Calculated properties

| formula | symmetry | case | functional | remark | calculated direct band gap [eV] | expt. |
|---|---|---|---|---|---|---|
| GaB₃P₄ | P4̄3m, no. 215 | - | PBE | - | 0.402 | - |
| Sc₂BAl₃N₆ | Cm, no. 8 | - | PBE0 | - | 3.980 | - |
| Sn₂WO₅ | C2/m, no. 12 | on the lattice of Pb2WO5 | PBEsol | - | 2.615 | - |
| SnSi₃O₈ | P4̄m2, no. 115 | - | PBE0@PBE | - | 6.336 | - |
| Au₂O₃ | Fdd2, no. 43 | at 2 GPa | HSE06@PBE | - | 2.837 | - |
| InGa₂Al₂Sb₅ | Cm, no. 8 | - | r2SCAN | - | 0.826 | - |
| 2H-AlN | - | - | PBEsol0 | - | 6.087 | band gap = 6.2 eV (wurtzite, 298 K) |
| HgZn₂Sn₃P₆ | P4̄m2, no. 115 | - | r²SCANh | - | 0.807 | - |
| alpha-B₆O | - | -1.6% uniaxial strain along [1-100] | HSE06@PBE | - | 2.852 | - |
| cubic SrTiO₃ | - | -1% uniaxial strain along [001] | B3LYP | - | 3.909 | unstrained SrTiO3 (cubic perovskite, Pm-3m): smallest direct gap = 3.77 eV (single crystal, 300 K, spectroscopic ellipsometry) |
| CuGaW2O8 | P2 | -3% uniaxial strain along [100], other dimensions held | PBE | - | 0.561 | - |
| InS | C2/m, no. 12 | - | PBE0 | - | 2.787 | InS (orthorhombic, Pnnm): smallest direct gap = 2.58 eV (single crystal, 10 K, optical absorption) |
| marcasite-type OsP₂ | Pnnm, no. 58 | - | PBEsol | - | 1.117 | - |
| AlYO3 | P3m1 | - | PBEsol | - | 2.812 | - |
| diamond (C) | - | - | r²SCAN+rVV10 | - | 5.846 | smallest direct gap = 7.0 eV (diamond, approximate, optical spectrum threshold) |
| Na₂TaNbO₆ | P4/mmm, no. 123 | -1% biaxial strain in the (001) plane | r2SCAN | - | 2.464 | - |
| ZnGa2S4 | I-42m | - | HSE06@PBE | - | 3.136 | - |
| GaS | - | sheet, on the lattice of GaSe | HSE06@PBE | - | 2.200 | - |
| Al₂PAs | R3m, no. 160 | -2.4% biaxial strain in the (0001) plane | LDA | - | 1.985 | - |
| ZnSnO₃ | P2/c, no. 13 | -2% biaxial strain in the (001) plane | HSEsol | - | 0.907 | unstrained ZnSnO3 (R-3): band gap = 3.7 eV (powder, optical absorption) |
| SrZrO₃ | Amm2, no. 38 | - | HSE06 | - | 5.367 | - |
| SiGe | Cm, no. 8 | - | LDA | - | 0.824 | - |
| In₂TeSe | R3m, no. 160 | - | GW (G0W0@PBE) | - | 0.184 | - |
| SnGeSi₂O₈ | Cmm2, no. 35 | -3% uniaxial strain along [100] | HSE06@PBE | - | 4.183 | - |
| ZnGeN₂ | Ima2, no. 46 | - | r2SCAN | doubtful: the gap is so narrow that the bands may be crossed or inverted | 0.244 | ZnGeN2 (beta-NaFeO2-type orthorhombic, Pna21): band gap = 3.4 eV (powder, UV-vis diffuse reflectance) |
| Pb₂STe | P4/nmm, no. 129 | at 4.5 GPa | r2SCAN | - | 0.335 | - |
| K2NiF4-type Ca₂GeO₄ | - | at 15 GPa | PBE | - | 4.673 | - |
| Sn₂PtS₆ | P3̄m1, no. 164 | - | HSE06@PBE | - | 2.183 | - |
| Li₂NbAsO₆ | R3, no. 146 | - | PBE0@PBE | - | 5.414 | - |
| SnCO₄ | C2, no. 5 | at 7.5 GPa | mBJ | - | 2.895 | - |
| SrMgBr4 | P4/mmm | - | GW (G0W0@PBE) | - | 3.877 | - |
| Cd₃Be₃SSe₅ | P3m1, no. 156 | - | HSEsol | - | 1.753 | - |